Computed values

Formula	Symmetry	Case	Functional	Remark	Result	experimental value
O<sub>8</sub>Ti<sub>3</sub>V	Immm	-	rMS-RPBEl	-	largest spin moment on one atom 0.974 μB	-
magnesium cyanamide	R-3m	Sb<sub>C</sub>, 1-in-8 replacement	HSE06	-	lattice constant a 3.325 Å; lattice constant c 14.51 Å; mean distance from the doped site to its 2 nearest neighbours 1.870 Å; change in volume per atom 5.437 %	-
AsNb<sub>8</sub>P<sub>7</sub>	Amm2	Bi<sub>P</sub> (site 3 of 5), 1-in-14 replacement	PBEsol	-	density of states within about 0.4 eV of the Fermi level 0.291 states/eV per atom	-
WRu6Al5	Cmmm	-	HSE06	-	calculated band gap 0.0 eV	-
Al<sub>4</sub>IrNi<sub>2</sub>Ru	R-3m	-	r²SCAN	-	density of states within about 0.4 eV of the Fermi level 0.458 states/eV per atom	-
C<sub>2</sub>Ge<sub>5</sub>Si<sub>3</sub>	Imm2	(100) slab, 7.2 Å thick film	r²SCAN	-	mean distance to the nearest neighbour 2.143 Å; distance between the film's outermost nuclei 6.762 Å; shortest distance between two atoms 1.859 Å	-
V<sub>4</sub>W<sub>5</sub>	I4/mmm	neutral W<sub>V</sub>, supercell of 27 atoms	PBEsol	-	density of states within about 0.4 eV of the Fermi level 0.707 states/eV per atom	-
CaMgS<sub>2</sub>	-	film, in (001) orientation,, ~8 Å thick, indexed on the ordered crystal's axes, outermost Mg replaced by Cu	PBEsol	-	density of states within about 0.2 eV of the Fermi level 0.539 states/eV per atom	-
Mo<sub>2</sub>Ru<sub>3</sub>W	P-6m2	-	r²SCAN	-	lattice constant a 2.757 Å; lattice constant c 13.30 Å	-
BiNSr<sub>2</sub>Zn	P2<sub>1</sub>/m	(010) slab, 8.4 Å thick film	r2SCAN+D3(BJ)-ATM	-	ionization energy 3.6 eV	-
NbW3SSe7	Pm	neutral W vacancy (site 1 of 3), 24-atom cell, from the pure elements	PET-OMAD-S (machine-learned potential)	doubtful: it includes the strain energy of another functional's geometry	defect formation energy 4.3 eV	-
SrMgPt2Sn	I-4m2	(100) surface, 4.3 Å film	TM	-	calculated band gap 0.0 eV	-
Pd4Si	Fdd2	Ga substituting for Si, 1 in 6	TM	doubtful: it includes the strain energy of another functional's geometry	substitution energy 0.5 eV	-
SSbSc<sub>2</sub>	R-3m	-	r²SCAN	-	lattice constant a 3.883 Å; lattice constant c 19.57 Å	-
Al<sub>3</sub>MgZr<sub>12</sub>	P4/mmm	Pb<sub>Al</sub> (site 2 of 2), 1-in-6 replacement	r²SCAN	-	substitution energy 0.4 eV	-
scandium oxyiodide	C2/m	isolated sheet, 2 layers thick	LDA	-	electron affinity 4.1 eV	-
CsInP<sub>2</sub>Zn	C2/m	(110) slab, 11.9 Å thick film	MS-PBEl	-	electron affinity 2.0 eV	-
C<sub>2</sub>CaF<sub>6</sub>O<sub>6</sub>S<sub>2</sub>	R-3	isolated sheet, 1 monolayer	LDA	-	energy of formation -2.0 eV/atom	-
Al<sub>2</sub>Si<sub>2</sub>Yb	P-3m1	(11-20) slab, 12.4 Å thick film	PBEsol	-	work function 3.9 eV	-
Al<sub>3</sub>InN<sub>3</sub>P	Pm	-	r²SCAN	-	lattice constant a 5.580 Å; lattice constant b 3.367 Å; lattice constant c 5.843 Å	-
AgCuHfRb<sub>2</sub>Te<sub>4</sub>	C222	-	TASK	-	mean electron mass 0.60 m_e	-
FeGa3	P42/mnm	-	HSE06	-	calculated widest gap near the Fermi level 0.925 eV; calculated gap between filled and empty levels 0.925 eV	-
CuS<sub>2</sub>Y	Pnma	-	r²SCAN	-	lattice constant a 13.43 Å; lattice constant b 3.946 Å; lattice constant c 6.249 Å	a = 13.453, b = 3.981, c = 6.291 Å (X-ray diffraction, on the paper's own axes)
La<sub>5</sub>PSb<sub>4</sub>	I4/mmm	-	r²SCAN	-	volume 34 Å³/atom	-